Calculated properties

* LuH2Br (R-3m, #166): PET-OMAD-S+D3(BJ) (machine-learned potential) V/N 13.4 Å³/atom
* Pt5PdGe2Si (Amm2, #38): PET-OMAD-S (machine-learned potential) V/N 14.8 Å³/atom
* CaTlI3 (P21/m, #11): r²SCAN+rVV10 V/N 40.9 Å³/atom
* Zr2Ir2GaAl (Amm2, #38): PET-OMAD-S (machine-learned potential) V/N 16.6 Å³/atom
* ordered WSe0.5Te1.5 (Pmc21, #26): r²SCAN+rVV10 V/N 24.5 Å³/atom
* ZrMn6AlIn3Sn2 (P-6m2): DFT (r2SCAN) V/N 18.7 Å³/atom
* BeH2 (I-42d, #122): PET-OMat-S (machine-learned potential) V/N 8.1 Å³/atom [experiment: BeH2 (Ibam): volume = 8.09 Å³/atom (diffraction)]
* Al3GaP3Sb (Amm2): GFN1-xTB (tight binding) V/N 22.5 Å³/atom
* orthorhombic VIr: hybrid DFT (HSE06) V/N 13.4 Å³/atom [experiment: volume = 13.67 Å³/atom (diffraction)]
* W3GaAl3Ge2 (C2, #5): PET-OMat-S (machine-learned potential) V/N 15.3 Å³/atom
* BaGeAs (P-6m2, #187): DFT-PBEsol V/N 28.2 Å³/atom
* MgScNi (P4/mmm, #123): DFT-PBEsol V/N 17.3 Å³/atom